Simulation summary

When a 2D sheet of ordered Mo0.5W0.5STe is calculated with r²SCAN (remark: doubtful), the valence band maximum below the vacuum level is 5.9 eV.

When ordered W0.75Mo0.25S1.25Te0.75 [Pm] is calculated with HSEsol, the calculated band gap is 1.2 eV.

We ran GGA-PBE on a neutral Al vacancy in GaAlAsSb [R3m] (28-atom cell) and found that its average outward movement of the atoms coordinating the defect site is -0.356 angstrom and its max. displacement of host atoms is 0.405 angstrom.

When ruthenium palladium nickel germanide (RuPd2NiGe2) [P-4m2] is calculated with PET-OMat-S (machine-learned potential), the compression modulus is 157 GPa.

We ran LDA on theta-alumina(001) [C2/m] (16.4 Å film) and found that its calculated band gap is 2.8 eV. When bulk Al2O3 (θ, C2/m) is measured, the band gap is 7.4 eV.

We ran rev-vdW-DF2 on a Te_S center (next to 3 Ta) in tantalum molybdenum sulfide (TaMoS4) [P-6m2] (1 in 16) and found that its DOS near EF (about ±0.4 eV) is 0.323 states/eV per atom.

We ran r²SCAN on ordered Sr0.2Ca0.8S(11-20) [R-3m] (4.0 Å film) and found that its electron affinity χ is 1.7 eV.

When the (11-20) surface of GaAl2As3 [P3m1] (4.0 Å film) is calculated with PBE0@PBE, the calculated lowest direct bandgap is 3.368 eV.

When a Sn_Ge center in ordered CoGe0.25Si0.75 [R3] (1 in 4) is calculated with GGA-PBE, the unit-cell edge length a is 6.352 angstrom, the c-axis length is 7.890 angstrom, the ⟨dNN⟩ (dopant site, 13-fold coordination) is 2.662 angstrom and the relative change in volume per atom is 2.075 %.

When a V_N^{0} center (site 3 of 4) in ordered Ga0.75Al0.25N [Cm] (32-atom cell, from the pure elements) is calculated with r²SCAN+D3(BJ) (remark: doubtful: it includes the strain energy of another functional's geometry), the defect formation energy is 4.7 eV.

We ran HSEsol on Hg1 Mg4 S4 Se2 Zn1 [Cm] and found that its calculated maximum bandgap in the neighbourhood of the Fermi energy is 2.401 eV and its calculated highest occupied to lowest unoccupied eigenvalue gap is 2.401 eV.

When a V_Nb^{0} center (next to 6 Se) in ordered NbS0.5Se1.5 [P3m1] (24-atom cell) is calculated with r²SCAN+D3(BJ), the DOS near EF (about ±0.4 eV) is 0.539 states/eV per atom.

We ran r²SCAN+rVV10 on Ru2ZnGe [P4/mmm] and found that its DOS near EF (about ±0.2 eV) is 0.974 states/eV per atom and its mean carrier speed at the Fermi energy is 3.785 10⁵ m/s.

We ran PET-OMat-S (machine-learned potential) on the (11-20) surface of NbTaC [P3m1] (6.3 Å film) and found that its surface energy per unit area is 3.1 J/m².

We ran GGA-PBE on a (11-20) film of CdZn3S4 (about 8 Å thick (on the ordered crystal's own axes), with Se for the outermost S) and found that its electron affinity χ is 3.9 eV.

We ran r²SCAN on cobalt [Fm-3m] and found that its DOS near EF (about ±0.2 eV) is 0.661 states/eV per atom, its mean carrier speed at the Fermi energy is 5.415 10⁵ m/s, its spin polarisation near the Fermi level is -60.87 % and its maximum site-projected spin moment is 1.960 Bohr magnetons. As measured, Co (cubic close-packed (fcc), nanocrystalline, Fm-3m) has an ordered moment of 1.8 μB (film, 21.6 nm, for Co, 300 K, SQUID magnetometry).

We ran r²SCAN+D4 on a 2D sheet of In6 S1 Se4 Te1 [Cm] (2 layers) and found that its electron effective mass m* is 0.18 m0.

When a slab cut parallel to the (001) plane of ordered Zr0.5Ti0.5O2 (about 8 Å thick ({001} on the underlying tetragonal axes), with Se for the outermost O) is calculated with HSE, the calculated lowest direct bandgap is 1.928 eV.

We ran PBE+D3 on the (010) facet of Al2Cu intermetallic [Cmcm] (17.5 Å film) (remark: doubtful: it includes the strain energy of another functional's geometry) and found that its surface energy per unit area is 1.5 J/m².

We ran GGA-PBEsol on ordered Si0.5Ge0.25Sn0.25(11-20) [P3m1] (4.1 Å film, hydrogen-capped) and found that its electron affinity χ is 2.7 eV.

When CoPd2Ni2 intermetallic [I4mm] is calculated with EAM (force field), the elastic modulus C44 is 82.71 GPa.

When ordered Ta0.5Nb0.5C(11-20) [P-6m2] (11.0 Å film) is calculated with GGA-PBEsol, the DOS near EF (about ±0.2 eV) is 0.320 states/eV per atom.

We ran PBE+D3 on the (11-20) surface of LiNbO3-type ZnGeO3 [R3c] (10.2 Å film) (remark: doubtful: it includes the strain energy of another functional's geometry) and found that its surface energy per unit area is 1.4 J/m².

When corundum-type gallium oxide(10-11) (4.2 Å film) is calculated with GGA-PBE, the valence band maximum below the vacuum level is 7.0 eV.

We ran PBE+D3(BJ) on Hf1 S1 Se1 [Cm] and found that its average volume per atom is 23 Å^3/atom.

We ran GGA-PBEsol on the (110) surface of ScInN2 [P4/mmm] (11.4 Å film) and found that its surface energy per unit area is 1.0 J/m².

When a F_O center in ordered Sn0.5Si0.5O2 [I-4] (12.5% F) is calculated with GGA-PBEsol (remark: doubtful), the maximum site-projected spin moment is 0.138 Bohr magnetons.

We ran PBE+D3(BJ) on the (100) surface of In2AlAs3 [Imm2] (8.4 Å film) and found that its valence band maximum below the vacuum level is 5.0 eV.

When ordered WS1.75Te0.25 [P3m1] is calculated with GGA-PBE, the calculated maximum bandgap in the neighbourhood of the Fermi energy is 0.307 eV and the calculated highest occupied to lowest unoccupied eigenvalue gap is 0.307 eV.

When Ru3IrO8 [P2/m] is calculated with r²SCAN (remark: doubtful: it includes the strain energy of another functional's geometry), the formation energy is -1.1 eV per atom.

When a slab cut parallel to the (001) plane of chromium monoboride (about 9 Å thick, with Mo for the outermost Cr) is calculated with GGA-PBEsol, the workfunction is 4.3 eV.

When zincblende Si0.5Ge0.5 is calculated with r²SCAN (remark: doubtful: it includes the strain energy of another functional's geometry), the mixing enthalpy (reference states: Si and Ge, both in space group Fd-3m) is 22.75 meV per atom.